Ti3Cu2Al (P4/mmm) by r²SCAN => average volume per atom 14.7 Å³/atom
GeSb2S4 (R-3m, No. 166) by DFT-LDA => average volume per atom 21.6 Å³/atom
C2ZnN2S2 (P21/c, No. 14) by MACE-MPA-0+D3(BJ) (machine-learned potential) => average volume per atom 18.1 Å³/atom
Nb2Au (P4/nmm, No. 129) by GGA-PBEsol => average volume per atom 17.4 Å³/atom
MgZrRuCu (P4mm, No. 99) by DFT-LDA => average volume per atom 15.7 Å³/atom
YNiGe (P4/nmm, No. 129) by r²SCAN => average volume per atom 18.4 Å³/atom
CaO (P63/mmc, No. 194) by PET-OMAD-S (machine-learned potential) => average volume per atom 13.5 Å³/atom [observed: CaO (Fm-3m): volume 13.92 Å³/atom (298 K, diffraction)]
β-PbO2 (P42/mnm), -1.5% uniaxial strain along [100] by HSE => average volume per atom 13.8 Å³/atom [observed: unstrained PbO2 (P42/mnm): volume 13.88 Å³/atom (diffraction)]
PdIn (R-3m, No. 166) by MS-B86bl => average volume per atom 17.4 Å³/atom
K2Na2OSe (P4mm, No. 99) by r²SCAN => average volume per atom 22.4 Å³/atom
CaAgP (P63/mmc, No. 194) by SCAN+rVV10 => average volume per atom 20.6 Å³/atom [observed: CaAgP (P-62m): volume 19.93 Å³/atom (diffraction)]
LuMoO4Br (P-1, No. 2), -1.6% uniaxial strain along [001] by r²SCAN => average volume per atom 17.0 Å³/atom